compound	symmetry	case	method	remark	result	measured
trigonal Zr₂Sn₂PtS₁₀	P3̄m1, no. 164	at 1 GPa	rVV10	-	V/N 21.9 Å³ per atom	-
monoclinic Zr₃TiSi₄	Pm, no. 6	-	GGA-PBEsol	-	minimum optical phonon frequency ω_min at the Γ point (imaginary modes negative) 148.3 cm^-1; electron-phonon coupling constant λ 0.142; electron mean free path (EMFP) at 300 K 15.24 nm	-
tetragonal CaSnTe₂	P4/mmm, no. 123	-	WC	doubtful: the gap is so narrow that the bands may be inverted	effective mass of electrons 0.09 m0	-
triclinic H₂AlI₅	P1, no. 1	-	HSE06+D3	-	theoretical band gap 4.58 eV	-
orthorhombic GaAl₂As₃	C222₁, no. 20	-	GGA-PBEsol	without LO-TO splitting	ω_max(Γ) 377 cm^-1	-
tetragonal Rb₂WOCl₅	I4mm, no. 107	-	BLYP	doubtful: it includes the strain energy of another functional's geometry	ΔE_f -1.74 eV atom⁻¹	-
6H-SiC	-	+3% biaxial strain in the (11-20) plane	GGA-PBEsol	-	minimum optical phonon frequency ω_min at the Γ point (imaginary modes negative) 135.9 cm^-1; ⟨ε_∞⟩ 7.359; static refractive index n(0) averaged over directions 2.713	unstrained SiC (6H, P63mc): electronic permittivity = 6.52, refractive index = 2.6 (visible range)
SrInAlGe2	P3m1	-	GGA-PBEsol	-	density of states within about 0.2 eV of the Fermi energy 0.129 states/eV per atom; Voigt–Reuss–Hill shear modulus 29.81 GPa; Hill-averaged Young's modulus 75.16 GPa; elastic modulus C11 104.9 GPa; elastic modulus C12 35.99 GPa; elastic modulus C13 27.81 GPa	-
BeHg2Zn2Te5	R3m	-	PET-MAD-S 1.6 (machine-learned potential)	without LO-TO splitting	ω_max(Γ) 465 cm^-1	-
monoclinic In₃AlNSb₃	Cm, no. 8	-	HSE	-	theoretical band gap 0.00 eV	-
trigonal Li₂Nb₂Se₃S	P3m1, no. 156	-	HSE	-	theoretical band gap 1.02 eV	-
tetragonal Zr₂CuH₂	I4/mmm, no. 139	-	r²SCAN	-	ΔE_f -0.40 eV atom⁻¹	-
monoclinic VTi₃Si₂Ge₂	Pm, no. 6	-	r2SCAN+D3(BJ)	-	theoretical band gap 0.00 eV	-
chalcopyrite MgSiN2	I-42d	+3% biaxial strain in the (001) plane, other dimensions held	GGA-PBEsol	-	strain-induced change in total energy 22.42 meV per atom; avg. in-plane stress (+ = tension) 10.69 GPa	-
chalcopyrite ZnSiN₂	-	+1% biaxial strain in the (110) plane	PET-MAD-S 1.6 (machine-learned potential)	-	minimum optical phonon frequency ω_min at the Γ point (imaginary modes negative) 183.4 cm^-1	-
Hf2RuRh	Fm-3m	-	GGA-PBEsol	-	V/N 16.7 Å³ per atom	-
rhombohedral Cu₃VS₃Se	R3m, no. 160	-	r²SCAN	without LO-TO splitting	ω_max(Γ) 446 cm^-1	-
Pd2Ag2Al	I4/mmm	+1.5% shear strain between [100] and [001]	PET-OMat-S (machine-learned potential)	-	minimum optical phonon frequency ω_min at the Γ point (imaginary modes negative) 78.71 cm^-1	-
w-BN	-	-	GGA-PBEsol	-	V/N 5.9 Å³ per atom	BN (F-43m): volume = 5.91 Å³/atom (diffraction)
trigonal CoNiW₂P₄	P3̄m1, no. 164	-	GGA-PBEsol	-	minimum optical phonon frequency ω_min at the Γ point (imaginary modes negative) 100.8 cm^-1; phonon contribution to the basal-plane electrical resistivity at 300 K 31.34 μΩ cm; e-ph resistivity at 300 K (I ∥ c) 33.33 μΩ cm; electron-phonon coupling constant λ 0.330; electron mean free path (EMFP) at 300 K 6.867 nm	-
rhombohedral Be₂Hg₅Te₇	R3m, no. 160	-	HSE	-	effective mass of electrons 0.04 m0	-
Rb2CdZnSb2	P-6m2	-	PBEsol0	-	theoretical band gap 1.30 eV	-
Al2B2AsP3	Pm	-	PET-OMat-S (machine-learned potential)	-	V/N 16.6 Å³ per atom	-
rhombohedral Ba₂AgP	R3̄m, no. 166	-	PET-MAD-S 1.6 (machine-learned potential)	-	V/N 38.3 Å³ per atom	-